r2SCAN+D3(BJ) run on 3R-tungsten(IV) sulfide, 2D slab, 3 monolayers (remark: doubtful) finished: VBM depth below vacuum = 5.39 eV; vs lab value: WS2 (R3m): ionisation energy = 5.74 eV (film, 1 layer)
PBE run on rhombohedral BiLi₂NbO₆ (R3̄), (112̄0) slab, thickness t = 10.5 Å finished: VBM depth below vacuum = 7.12 eV
rVV10 run on monoclinic BiSb₂ScTe₆ (Cm), 2D slab, 3 monolayers (remark: doubtful) finished: VBM depth below vacuum = 5.62 eV
PBE run on tetragonal HfO₄V (I4₁md), (110) slab, thickness t = 7.1 Å finished: VBM depth below vacuum = 4.75 eV
LDA run on trigonal AgInSe₂ (AISe) (P3m1), (112̄0) slab, thickness t = 8.6 Å finished: VBM depth below vacuum = 5.62 eV
PBE+D4 run on anti-Ruddlesden-Popper OSb₂Sr₄ (I4/mmm), (100) slab, thickness t = 4.9 Å finished: VBM depth below vacuum = 2.99 eV
rev-vdW-DF2 run on Ge3SSeTe (P3m1), sheet, 1 layer (remark: doubtful) finished: VBM depth below vacuum = 5.81 eV
PBEsol run on strontiofluorite (strontium difluoride), (111) slab, thickness t = 13.3 Å finished: VBM depth below vacuum = 7.75 eV; vs lab value: SrF2 (Fm-3m): ionisation energy = 10.96 eV (printed as work function, Fermi energy plus half the gap)
LDA run on BeCd4Se2Te3 (Cm), (010) surface, 8.7 Å film finished: VBM depth below vacuum = 5.73 eV
PBE+D3 run on Ga3Al2P2As3 (R3m), (11-20) surface, 4.0 Å film finished: VBM depth below vacuum = 5.61 eV
HSE06@PBE run on CaBaS2 (R-3m), (11-20) surface, 4.2 Å film finished: VBM depth below vacuum = 5.12 eV
vdW-DF run on tetragonal BiLaOS₂, 2D slab, 2 monolayers finished: VBM depth below vacuum = 5.19 eV